HSEsol gives the Fe(B) defect (site 2 of 4) in beta-B3Si (1 in every 48 substituted) (remark: doubtful: the cell isn't fully relaxed) a theoretical widest gap near the Fermi level of 1.289 eV, a theoretical gap between filled and empty levels of 1.289 eV, a net spin moment of the cell of 1 μB and a largest spin moment on one atom of 1.220 μB. As measured, undoped B3Si (Imma) has a band gap of 2.0 eV (diffuse reflectance).
GW (G0W0 from r²SCAN) predicts that the Bi(Se) defect (site 1 of 2) in BeZnSe2 (Pna2_1) (1 in every 16 substituted) has a theoretical widest gap near the Fermi level of 1.904 eV and a theoretical gap between filled and empty levels of 0.891 eV.